Computed values

Calculations on a sheet of monoclinic Sn2ZrS6 (space group C2/m, No. 12) (2-layer stack) with rev-vdW-DF2 yield a calculated electronic band gap of 0.8 eV.
With rev-vdW-DF2, we obtain for a sheet of 3R-NbSe2 (space group R3m) (2 layers) a cleaving energy of 0.4 J/m².
Calculations on monoclinic CrMoSi2 (space group P2_1, No. 4) with GGA-PBEsol yield an average DOS within approximately ±0.2 eV of the Fermi level of 0.891 states/eV per atom.
Calculations on a sheet of monoclinic SbVS4 (space group P2/m, No. 10) (1L) with rVV10 (remark: doubtful) yield an average DOS within approximately ±0.2 eV of the Fermi level of 0.357 states/eV per atom.
In the lab, InAs (F-43m) shows a surface energy of 0.43 J/m² (single crystal, (110) face, indentation). Calculations on the wurtzite indium(III) arsenide(10-10) surface (3.8 Å thick layer) with GGA-PBE yield a surface energy σ of 0.3 J/m².
As measured, PbBr2 (Pnma) has a volume of 30.32 Å³/atom (diffraction). With r2SCAN+rVV10, we obtain for trigonal lead dibromide (space group P3m1, No. 156) an average volume per atom of 35 Å3/atom.
With HSE, we obtain for the orthorhombic Sc2YN3(0 1 0) surface (space group Immm, No. 71) (7.0 Å thick layer) a CBM depth below vacuum of 2.7 eV.
Calculations on monoclinic Al3Ga2P2As3 (space group Cm, No. 8) with MACE-MPA-0 (machine-learned potential) yield an average volume per atom of 22 Å3/atom.
With GGA-PBE, we obtain for a neutral S-on-Se antisite in monoclinic AlCuSSe (space group Cm, No. 8) (biaxial ε∥ = -2.25%, (11-20) plane in the ordered lattice's basis, cell size 36 atoms) an average outward displacement of the defect's nearest neighbors of -0.037 Å and a max. displacement of host atoms of 0.070 Å.
Calculations on rock-salt NaBr (space group Fm-3m) with GGA-PBE yield an electron effective mass of 0.32 m₀.
With PBE+D3(BJ), we obtain for orthorhombic CdRb2ICl3 (space group Immm, No. 71) an orientationally averaged effective hole mass (harmonic average) of 0.643 m₀.
With r2SCAN+D4, we obtain for the (110) surface of In2NP (space group Pmc21) (13.3 Å film) (remark: doubtful: it includes the strain energy of another functional's geometry) a surface energy σ of 0.8 J/m².
Calculations on tetragonal CuYAsP (space group P4/nmm, No. 129) with WC yield an average DOS within approximately ±0.4 eV of the Fermi level of 0.197 states/eV per atom.
Calculations on the (100) surface of PtPdSi2 (space group Pmn21) (5.3 Å film) with GGA-PBE yield a surface energy σ of 1.3 J/m².
With GGA-PBEsol, we obtain for the B20 SnRh(0 0 1) surface (10.3 Å thick layer) a work function of 4.5 eV.
As measured, GaInS3 (P61) has a band gap of 2.73 eV (imaging spectroscopic ellipsometry). With AM05, we obtain for rhombohedral GaInS3 (space group R32, No. 155) a calculated largest eigenvalue gap in the neighborhood of the Fermi level of 0.419 eV and a calculated E_gap (HOMO-LUMO) of 0.419 eV.
With HSE06@PBE, we obtain for a sheet of monoclinic MoW2S3Se3 (space group Cm, No. 8) (2-layer stack) a calculated smallest valence-to-conduction band gap at the same k-point of 1.952 eV.
Calculations on the (110) surface of rock-salt CsCl (space group Fm-3m) (22.5 Å film) with GGA-PBE yield a surface energy σ of 0.2 J/m².
With GGA-PBE, we obtain for orthorhombic TiZrPbSrO6 (space group Pmm2, No. 25) (remark: doubtful) an electron effective mass of 0.83 m₀.
With LDA, we obtain for orthorhombic Sn4La (space group Cmcm, No. 63) an average DOS within approximately ±0.4 eV of the Fermi level of 0.539 states/eV per atom.
Calculations on TiMoTe4 (space group C2/m) with rev-vdW-DF2 yield an average volume per atom of 26 Å3/atom.
Calculations on the fcc aluminium(1 1 0) surface (7.1 Å thick layer) with GGA-PBE yield an average DOS within approximately ±0.2 eV of the Fermi level of 0.394 states/eV per atom.
Measurements on bulk Li2O (Fm-3m) find a band gap of 8.0 eV. With HSE06@PBE, we obtain for the α-lithia(1 1 1) surface (5.3 Å thick layer) a calculated electronic band gap of 4.2 eV.
As measured, GeS (Pnma) has a = 10.481, b = 3.646, c = 4.299 Å (diffraction, on the paper's own axes) and a density of 4.24 g/cm³ (single crystal, 298 K). Calculations on alpha-germanium(II) sulfide with rev-vdW-DF2 yield a lattice parameter along the a axis of 10.60 Å, a b lattice parameter of 3.688 Å, a lattice constant c of 4.270 Å, a theoretical density of 4.168 g/cm³, an average nearest-neighbour interatomic distance of 2.457 Å and an average spacing between neighboring layers of 5.297 Å.